Calculated properties

HSEsol gives Hf2CoN (Cmcm) (-0.8% uniaxial strain along [010]) an electronic density of states near the Fermi level (within about 0.2 eV) of 0.341 states/eV per atom, an E_strained − E_unstrained of 0.756 meV/atom and a uniaxial stress (+ tensile, − compressive) of -2.282 GPa.
vdW-DF3-opt1 predicts that C2Ge2Pb5Sn (R3m, rhombohedral) has an electronic density of states near the Fermi level (within about 0.2 eV) of 0.483 states/eV per atom.
r²SCAN+D3(BJ) gives silver metaborate (C2/c, monoclinic) a hole effective mass mh* harmonically averaged over directions of 1.922 m0.
HISS+SOC gives Cu2S3TeV (Cm, monoclinic) ((001) plane strained biaxially by +1.5%, remaining dimensions unchanged) an electronic density of states near the Fermi level (within about 0.2 eV) of 0.408 states/eV per atom.
DFT-PBEsol predicts that In2PdSn (Cmmm, orthorhombic) has a lowest zone-center optical phonon frequency (negative if imaginary) of -31.80 cm^-1.
PET-MAD-S 1.6 (machine-learned potential) gives HfSi2Ta2Zr (Cm, monoclinic) a Hill-averaged shear modulus GH of 98.65 GPa, a Hill-averaged Young's modulus of 243.2 GPa, a Voigt-Reuss-Hill Poisson ratio ν_VRH of 0.233, a polycrystalline P-wave velocity of 5.075 km s⁻¹, a transverse acoustic velocity vT in polycrystalline form of 2.995 km s⁻¹ and a Debye temperature from elastic wave velocities of 381.9 K.
hybrid DFT (HSE06) predicts that Cs2KP (Fm-3m, cubic) has a cell volume per atom of 39.3 A^3/atom.
DFT-PBEsol predicts that Cs2H4Mg (I4/mmm, tetragonal) has an ε(0) of 8.8.
hybrid DFT (HSE06) predicts that Cd4HgSe5 (R3m, rhombohedral) (at p = 8 GPa) (remark: without LO-TO splitting) has a maximum zone-center phonon frequency (no LO-TO splitting) of 229 cm^-1.
hybrid DFT (HSE06) gives sodium peroxide (P63/mmc, hexagonal) a cell volume per atom of 12.5 A^3/atom. Experiment gives NaO (P-62m) a volume of 12.40 Å³/atom (diffraction).
DFT-PBEsol gives Bi5O12SbW (P1, triclinic) ((010) plane strained biaxially by +1.5%) an ε(0) of 48.2.
LAK predicts that Al6IrLa (P4/mmm, tetragonal) has an electronic density of states near the Fermi level (within about 0.2 eV) of 0.315 states/eV per atom.
DFT (LDA) gives HfPd6Zn (P4/mmm, tetragonal) ((001) plane strained biaxially by +1.5%) a cell volume per atom of 14.6 A^3/atom.
Tersoff (force field) predicts that Ge2Si (I41/amd, tetragonal) has a cell volume per atom of 21.7 A^3/atom.
hybrid DFT (HSE06) gives NbV4W (F-43m) a cell volume per atom of 14.4 A^3/atom.
MS0 gives HgS4Te2Zn5 (R3, rhombohedral) (applied [11-20]–[0001] shear of +3%) a computed lowest direct bandgap of 0.895 eV.
HISS predicts that Zn2GaAl (C2/m) (at 4 GPa) (remark: without LO-TO splitting) has a maximum zone-center phonon frequency (no LO-TO splitting) of 282 cm^-1.
DFT-PBEsol predicts that AlLaPd (P-6m2, hexagonal) has an electronic density of states near the Fermi level (within about 0.2 eV) of 0.904 states/eV per atom, an average vF of 4.084 10⁵ m/s, a Hill-averaged shear modulus GH of 10.31 GPa, a Hill-averaged Young's modulus of 29.60 GPa, an elastic constant C11 of 111.2 GPa and an elastic constant C12 of 103.1 GPa.
DFT-PBEsol predicts that CuGa2Sc (R-3m, rhombohedral) has a cell volume per atom of 16.4 A^3/atom.
PBEsol0 predicts that chalcopyrite magnesium silicon nitride (+4.5% uniaxial deformation along [110], cell otherwise fixed) has a computed lowest direct bandgap of 5.532 eV. As measured, MgSiN2 (Pna21) has a smallest direct gap of 6.35 eV (film, optical transmittance).
hybrid DFT (HSE06) gives Cd3PbSe3Te (Pmm2, orthorhombic) ((010) plane strained biaxially by +1.5%) a computed bandgap of 1.73 eV.
N12 predicts that 4H-silicon carbide (P63mc, hexagonal) has a cell volume per atom of 10.0 A^3/atom. In the lab, SiC (R3m) shows a volume of 10.33 Å³/atom (diffraction).
DFT (r2SCAN) gives GaIn2N4Sc (C2/m, monoclinic) a lowest zone-center optical phonon frequency (negative if imaginary) of 90.18 cm^-1.
DFT (r2SCAN) predicts that As2Ga6P3Sb (Cm, monoclinic) has a formation energy of -0.41 eV per atom.